Calculated properties

At the r²SCAN level, Cu5Si in P-62m, no. 189 (-2% uniaxial strain along [11-20]) shows an atomic volume of 11.5 Å3/atom. According to MS0, Zr3Te in Pm-3m, no. 221 has an atomic volume of 21.7 Å3/atom. According to MS-B86bl, TaRh2 in Cmcm (-3.6% biaxial strain in the (010) plane) has an atomic volume of 14.4 Å3/atom. According to r2SCAN+D3(BJ), rhombohedral KNbO3 in R3m, no. 160 has an atomic volume of 12.9 Å3/atom. In experiments on KNbO3 (P4mm), the volume is 12.98 Å³/atom (diffraction). At the r²SCAN level, PbMg3Se2Te2 in Amm2, no. 38 shows an atomic volume of 31.3 Å3/atom. According to sX-LDA, L12 Pt3Ti in Pm-3m, no. 221 has an atomic volume of 14.4 Å3/atom. In the lab, it shows a volume of 14.80 Å³/atom (diffraction). At the SCC-DFTB (tight binding) level, Si in C2/m, no. 12 (at 2 GPa) shows an atomic volume of 20.8 Å3/atom. When Si (Fd-3m) at ambient pressure is measured, the volume is 20.02 Å³/atom (diffraction). At the HSE06 level, Cu2Ga2Se3S in C2 (at 1 GPa) shows an atomic volume of 21.0 Å3/atom.